Calculated properties

- AlHf2N MAX phase [P6_3/mmc], compare: mixture: RPBE RPBE equilibrium volume 16.15 Å³/atom, RPBE enthalpy of formation ΔH_f at 0 K -0.951 eV/atom
- AgScSn2 [P4/mmm], compare: mixture: RPBE RPBE equilibrium volume 22.81 Å³/atom, RPBE enthalpy of formation ΔH_f at 0 K -0.308 eV/atom
- Ruddlesden-Popper Ca3O7Ti2, compare: mixture: RPBE RPBE equilibrium volume 12.68 Å³/atom, RPBE enthalpy of formation ΔH_f at 0 K -2.922 eV/atom; vs measured: formation enthalpy = -3950.5 kJ/mol, or -3.412 eV/atom (298 K)
- SSe3Y3 [I4_132], compare: mixture: RPBE RPBE equilibrium volume 27.20 Å³/atom, RPBE enthalpy of formation ΔH_f at 0 K -1.858 eV/atom
- CoTi2O5 [Cmcm], compare: mixture: RPBE RPBE equilibrium volume 11.91 Å³/atom, RPBE enthalpy of formation ΔH_f at 0 K -2.317 eV/atom, maximum local magnetic moment (RPBE) 2.40 μB
- palmierite-type Ba3Nb2O8, compare: mixture: RPBE RPBE equilibrium volume 18.71 Å³/atom, RPBE enthalpy of formation ΔH_f at 0 K -2.794 eV/atom; vs measured: volume = 17.29 Å³/atom (diffraction)
- CLa2 [R-3m], compare: elements: RPBE RPBE equilibrium volume 28.97 Å³/atom, RPBE enthalpy of formation ΔH_f at 0 K -0.121 eV/atom
- La2NiO6Zn [R-3], compare: mixture: RPBE RPBE equilibrium volume 12.25 Å³/atom, RPBE enthalpy of formation ΔH_f at 0 K -2.059 eV/atom